Q: What does HSE06 hybrid DFT give for VGd2AsO8 (No. 119) (1 + 1 superlattice)?
A: The me* is 1.78 m_0.

Task: estimate the r²SCAN-L result for ordered YSn0.5Ge0.5 (No. 38) (1 + 1 superlattice).
Answer: density of states within about 0.4 eV of the Fermi energy 0.525 states/eV per atom

Q: What does DFT (PBEsol) give for Ti4PtRh2 (No. 166)?
A: The K0 is 168 GPa.

Task: estimate the SevenNet-0 (machine-learned potential) result for CuPdTe2Se2 (No. 3) (4 + 4 superlattice).
Answer: ΔEf -0.18 eV atom⁻¹

Task: estimate the PET-OMat-S (machine-learned potential) result for rutile GeO2 (P42/mnm).
Answer: volume 9.8 Å^3/atom
When it is measured, the volume is 9.22 Å³/atom (diffraction).

Q: What does BLYP+U give for scheelite-type MoBaO4 (No. 88) (remark: doubtful)?
A: The hole conductivity effective mass (directional harmonic mean) is 3.513 m_0.

Q: What does DFT-LDA give for MnTa4P (No. 124)?
A: The density of states within about 0.4 eV of the Fermi energy is 0.945 states/eV per atom.

Task: estimate the HSE06 hybrid DFT result for Sr2BaTeS2 (No. 9) (remark: doubtful).
Answer: me* 0.41 m_0

Q: What does DFT (PBEsol) give for NiO (P42/mmc)?
A: The VRH shear modulus G is 57.16 GPa, the Young's modulus (Voigt–Reuss–Hill average) is 157.3 GPa, the elastic constant C11 is 301.6 GPa, the elastic constant C12 is 106.0 GPa, the elastic constant C13 is 177.6 GPa and the elastic constant C33 is 462.8 GPa.
When NiO (Fm-3m) is measured, the shear modulus is 84 GPa (298 K, fully dense) and the Young's modulus is 231.9 GPa (single crystal, 298 K).

Task: estimate the r2SCAN meta-GGA result for Al2Pt2Rh (No. 65).
Answer: density of states within about 0.4 eV of the Fermi energy 0.253 states/eV per atom

Q: What does r²SCAN+rVV10 give for IrRuLaAsSi (No. 99) (1 + 1 superlattice)?
A: The volume is 18.0 Å^3/atom.

Task: estimate the r2SCAN meta-GGA result for Y5C (No. 166).
Answer: theoretical energy gap 0.00 eV

Q: What does r2SCAN meta-GGA give for SnInCu6 (No. 129) (2 + 2 superlattice)?
A: The ΔEf is 0.04 eV atom⁻¹.

Task: estimate the DFT-LDA result for Pd2V (No. 71).
Answer: volume 13.5 Å^3/atom
Measurements on it find a volume of 14.18 Å³/atom (diffraction).

Q: What does MACE-MPA-0 (machine-learned potential) give for GaPd2Sr (No. 59)?
A: The volume is 22.6 Å^3/atom.

Task: estimate the r2SCAN meta-GGA result for Fe3Cr3N2 (No. 150) (1 + 1 superlattice).
Answer: theoretical energy gap 0.00 eV

Task: estimate the RPA@r²SCAN result for CeS2 (No. 225).
Answer: ΔEf -2.02 eV atom⁻¹
In the lab, CeS2 (phase not stated) shows a formation enthalpy of -153.9 kcal/mol (298 K).

Task: estimate the r2SCAN meta-GGA result for TaNbN2 (Pmm2) (1 + 1 superlattice).
Answer: density of states within about 0.4 eV of the Fermi energy 0.124 states/eV per atom

Q: What does DFT (PBEsol) give for ordered PbSe0.5S0.5 (No. 123) (1 + 1 superlattice)?
A: The volume is 27.1 Å^3/atom.

Task: estimate the BEEF-vdW result for MgPtAl (P63/mmc).
Answer: density of states within about 0.4 eV of the Fermi energy 0.311 states/eV per atom

Task: estimate the r²SCAN-L result for Ni2YSi2 (No. 129).
Answer: density of states within about 0.4 eV of the Fermi energy 0.509 states/eV per atom

Q: What does RPA@r²SCAN give for ZnSbP (R3m) (remark: doubtful: it includes the strain energy of another functional's geometry)?
A: The ΔEf is 0.18 eV atom⁻¹.

Task: estimate the PET-OMat-S (machine-learned potential) result for ordered NbSn0.5Si0.5As (No. 11) (2 + 2 superlattice).
Answer: ΔEf -0.32 eV atom⁻¹

Q: What does DFT-LDA give for CsHTe (No. 11) (remark: doubtful: it includes the strain energy of another functional's geometry)?
A: The ΔEf is -0.64 eV atom⁻¹.

Q: What does DFT (PBEsol) give for FeNb2 (No. 140)?
A: The density of states within about 0.4 eV of the Fermi energy is 1.178 states/eV per atom.

Q: What does r2SCAN meta-GGA give for Zn2RhMn (No. 123)?
A: The net spin moment is 1.06 μB per atom.

Q: What does HSEsol give for ordered Sr0.5Ca0.5IrO3 (No. 38) (1 + 1 superlattice)?
A: The theoretical energy gap is 0.00 eV.

Q: What does optPBE-vdW give for AlOs4 (No. 87)?
A: The ΔEf is 0.05 eV atom⁻¹.

Task: estimate the r2SCAN meta-GGA result for V2LuLaO8 (No. 13) (2 + 2 superlattice).
Answer: ρ 5.377 g cm⁻³, mean nearest-neighbour distance 1.816 Å, unit cell dimension a 5.981 Å, unit-cell parameter b 10.34 Å, c lattice constant 6.011 Å and conventional unit cell angle β 115.4 deg

Q: What does rev-vdW-DF2 give for Cu2Ni2NbTi (No. 164)?
A: The theoretical energy gap is 0.00 eV.

Task: estimate the r2SCAN meta-GGA result for CdAgNaSeS (No. 156) (2 + 2 superlattice).
Answer: ρ 5.145 g cm⁻³, mean nearest-neighbour distance 2.685 Å, unit cell dimension a 4.303 Å, c lattice constant 14.27 Å, average distance d_avg from Se to the 7 nearest atoms 2.869 Å and average distance d_avg from S to the 7 nearest atoms 2.792 Å

Task: estimate the r2SCAN meta-GGA result for MgYCuAsP (P3m1) (2 + 2 superlattice).
Answer: elastic constant C44 46.68 GPa, Poisson's ratio (Voigt–Reuss–Hill average) 0.244, longitudinal sound velocity vl (polycrystalline) 5.560 km/s, polycrystalline shear wave velocity 3.235 km/s and θD from elastic constants 395.8 K